formula, symmetry, method, cell volume per atom [Å^3/atom], experiment
Li2In2SiS6, #9, vdW-DF3-opt2, 21.7, "volume 21.87 Å³/atom (296 K, diffraction)"
θ-CuAl2, -, MS2, 14.4, volume 14.96 Å³/atom (diffraction)
scheelite-type CaWO4, -, HSE06+D3, 12.7, volume 13.03 Å³/atom (diffraction)
InSb2S4Cl, #12, r²SCAN0, 25.1, "volume 24.32 Å³/atom (293 K, diffraction)"
α-Dy, -, MS2, 30.4, "volume 31.53 Å³/atom (49 K, diffraction)"
Ti2Ga, #194, r²SCANh, 16.2, volume 16.15 Å³/atom (diffraction)
Ru2TiSi, Fm-3m, GGA-PBE, 13.5, -
YGa, Cmcm, GGA-PBEsol, 23.2, volume 23.79 Å³/atom (diffraction)
Bi2Ge3O9, #176, optB88-vdW, 15.2, volume 14.86 Å³/atom (diffraction)
Ruddlesden-Popper Sr2TiO4, #139, BEEF-vdW, 14.0, volume 13.58 Å³/atom (diffraction)
HgSO4, Pmn21, "PET-MAD (a learned potential that was trained on r²SCAN), at its own relaxed structure and not DFT's", 12.8, volume 12.59 Å³/atom (diffraction)
Magnéli phase V5O9, -, SCAN, 10.0, volume 10.00 Å³/atom (diffraction)